Sc6FeGe2 in P-62m, hexagonal; r2SCAN meta-GGA; Ge 4p PDOS per atom integrated over occupied states: 3.5; DOS-weighted average of E − E_F over occupied Ge 4p states: -2.30 eV
Nd2Ti2O7 in P21; r2SCAN meta-GGA; effective electron mass in the a direction: 1.3 mₑ; electron effective mass m_e* along the b direction: 2.2 mₑ
SmRe2 in P63/mmc; r2SCAN meta-GGA; orbital-resolved DOS at E_F for Sm 5d (eV⁻¹ per Sm atom): 0.36; orbital-resolved DOS at E_F for Re 5d (eV⁻¹ per Re atom): 0.86
BaLaAl2Ge2 in P-3m1, trigonal; r2SCAN meta-GGA; imaginary part of the dielectric constant due to interband transitions at 3 eV: 14; imaginary part of the dielectric constant due to interband transitions at 5 eV: 8.2
Sr2La2Cr3MoO12 in C2/m, monoclinic; HSE06 hybrid DFT; calculated electronic band gap: 1.4 eV
Li2CrTiS4 in P2/m, monoclinic; r2SCAN meta-GGA; magnetisation μ_0M: 0.18 T; spin polarization of the density of states at the Fermi level: -100 %
K4BiF in Cmcm, orthorhombic; r2SCAN+rVV10 shifted to the HSE06 gap; calculated absorption onset relative to the band gap: 0.28 eV; direct-transition absorption onset at α = 10 × 10⁴ cm⁻¹: 1.80 eV; optical absorption coefficient for vertical transitions at a wavelength of 589 nm: 23 per μm; ideal solar conversion efficiency of a 0.5 micron thick PV cell without phonon-assisted absorption: 20.5 %
Rb3YSc2Se6 in C2/m, monoclinic; r2SCAN+rVV10; E_hull: 6 meV atom⁻¹; energy of cohesion: 4.54 eV per atom; crystallographic density D_x: 4.47 g/cm3
NiRh2Zn in I-4m2, tetragonal; r2SCAN meta-GGA; Ni 3d PDOS per atom integrated over occupied states: 8.8; DOS-weighted average of E − E_F over occupied Ni 3d states: -1.86 eV; Rh 4d PDOS per atom integrated over occupied states: 8.4; DOS-weighted average of E − E_F over occupied Rh 4d states: -2.92 eV; Zn 3d PDOS per atom integrated over occupied states: 10; DOS-weighted average of E − E_F over occupied Zn 3d states: -7.32 eV
C6H18B3Cl6N3Si3 in R3c, rhombohedral; r2SCAN+rVV10; valence-band separation E_v1 − E_v2: 0.00 eV
Nb2MoSb in Ama2, orthorhombic; r2SCAN meta-GGA; reflectivity for light of wavelength 450 nm: 56 %; reflectivity for light of wavelength 550 nm: 62 %; reflectivity for light of wavelength 633 nm: 61 %; reflectivity for light of wavelength 650 nm: 61 %
Zn2(PO4)(OH) in Pnnm; r2SCAN meta-GGA; atomic volume: 11 Å^3/atom; vs experiment: Zn2(PO4)(OH) (P-1): volume 10.82 Å³/atom (diffraction)
RbNa2Pa2O7 in I4/mmm, tetragonal; r2SCAN meta-GGA; calculated band gap with SOC: 0.00 eV
Ba3Be2O5 in P21/c; r2SCAN meta-GGA; minimum beryllium–oxygen bond distance d_min: 1.54 angstrom; minimum barium–oxygen bond distance d_min: 2.66 angstrom
SrPdCuGa2 in P4/nmm, tetragonal; r2SCAN meta-GGA; compression modulus: 70 GPa
Ba3Ge2Bi2 in Immm, orthorhombic; r2SCAN+rVV10; electric field gradient (EFG) V_zz at germanium nuclei: 12.7 ×10²¹ V/m²; (V_xx − V_yy)/V_zz at the Ge site: 0.95; Ge NQCC (absolute value): 60.4 MHz; maximum germanium nuclear quadrupole resonance (NQR) frequency: 9.29 MHz; electric field gradient (EFG) V_zz at bismuth nuclei: 53.6 ×10²¹ V/m²; (V_xx − V_yy)/V_zz at the Bi site: 0.59
SrCu5As3 in Cmcm; r2SCAN meta-GGA; product of resistivity and electron mean free path along the least favourable axis: 42.7 ×10⁻¹⁶ Ω m²
MgHfNiZn in F-43m, cubic; r2SCAN meta-GGA; atomic volume: 16 Å^3/atom
RbNpSe2 in R-3m, rhombohedral; r2SCAN+rVV10 shifted to the HSE06 gap; static refractive index n(0): 2.41; ion-clamped dielectric constant: 5.80; refractive index at a wavelength of 589 nm: 2.75; long-wavelength refractive-index anisotropy: 0.445; birefringence at 589 nm: 0.970; direct-transition absorption onset at α = 1 × 10⁴ cm⁻¹: 1.67 eV
ZrTiIr2 in Cmcm, orthorhombic; r2SCAN meta-GGA; elastic constant C11: 212 GPa; elastic constant C12: 160 GPa; elastic constant C13: 221 GPa; elastic constant C22: 328 GPa; elastic constant C23: 162 GPa; elastic constant C33: 330 GPa
K6TaAs4 in P63mc, hexagonal; r2SCAN+rVV10; minimum tantalum–arsenic bond distance d_min: 2.46 angstrom; minimum potassium–arsenic bond distance d_min: 3.32 angstrom
Li3AgBr4 in Pmn21; r2SCAN+rVV10 shifted to the HSE06 gap; direct-transition absorption onset at α = 1 × 10⁴ cm⁻¹: 4.77 eV; calculated absorption onset relative to the band gap: 0.08 eV; direct-transition absorption onset at α = 10 × 10⁴ cm⁻¹: 5.70 eV; optical absorption coefficient for vertical transitions at a wavelength of 589 nm: 0.00 per μm; ideal solar conversion efficiency of a 0.5 micron thick PV cell without phonon-assisted absorption: 0.0 %
Pd3Pt3Ag2 in C2/m, monoclinic; r2SCAN meta-GGA; elastic constant C44: 69.7 GPa; elastic constant C55: 75.4 GPa; elastic constant C66: 23.1 GPa; elastic constant C15: 0.9 GPa; elastic constant C25: -3.2 GPa; elastic constant C35: -6.7 GPa
EuLuCuS3 in Cmcm, orthorhombic; r2SCAN meta-GGA; Cu 3d PDOS per atom integrated over occupied states: 9.7; centre of gravity of the occupied Cu 3d states with respect to the top of the valence band: -3.34 eV; S 3p PDOS per atom integrated over occupied states: 4.7; centre of gravity of the occupied S 3p states with respect to the top of the valence band: -4.44 eV
Mg2PtGe in P21/m; r2SCAN meta-GGA; atomic volume: 18 Å^3/atom
Cs3AgHg2Cl8 in P-3m1, trigonal; r2SCAN+rVV10 shifted to the HSE06 gap; calculated absorption onset relative to the band gap: 0.34 eV; direct-transition absorption onset at α = 10 × 10⁴ cm⁻¹: 3.67 eV; optical absorption coefficient for vertical transitions at a wavelength of 589 nm: 0.00 per μm; ideal solar conversion efficiency of a 0.5 micron thick PV cell without phonon-assisted absorption: 4.0 %
Ca3Ni4Cu2 in C2/m, monoclinic; r2SCAN meta-GGA; atomic volume: 18 Å^3/atom
PaP2O6F2 in P-3m1, trigonal; HSE06 hybrid DFT; calculated electronic band gap: 3.6 eV
CsAgZrS3 in P21/m, monoclinic; HSE06 hybrid DFT; calculated electronic band gap: 1.7 eV
K2AgGa3F12 in R-3m, rhombohedral; r2SCAN meta-GGA; effective mass of electrons in the (001) plane: 0.57 mₑ; electron m* (∥ c): 0.58 mₑ
Na2Cr2SiS6 in C2/m; r2SCAN meta-GGA; magnetization M: 0.0 μB per atom
CrFeB3 in Cmcm, orthorhombic; r2SCAN meta-GGA; imaginary part of the dielectric constant due to interband transitions at 3 eV: 15; imaginary part of the dielectric constant due to interband transitions at 5 eV: 11